First-principles data

PBEsol predicts that GaAl4As2Sb3 (I-4m2) (remark: doubtful) has a mean electronic relative permittivity of 12.85 and a long-wavelength refractive index (mean over directions) of 3.584.

Experimentally, unstrained GeO2 (P42/mnm) has a volume of 9.22 Å³/atom (diffraction). rigid-ion Morse (force field) predicts that rutile GeO2 (P42/mnm) (+0.8% uniaxial strain along [001]) has a volume of 9.4 Å³/atom.

PBEsol gives Ti2In2O7 (C2/m) (biaxially strained by -1% in the (001) plane) a calculated smallest direct gap of 3.265 eV.

r2SCAN gives SrMn2P2 (P-3m1) (remark: doubtful: it relaxed to a cell whose proportions differ from the given one's by over 8%) a density of states within about 0.2 eV of the Fermi level of 0.293 states/eV per atom, a spin polarisation near the Fermi level of -37.34 % and a largest spin moment on one atom of 4.380 μB.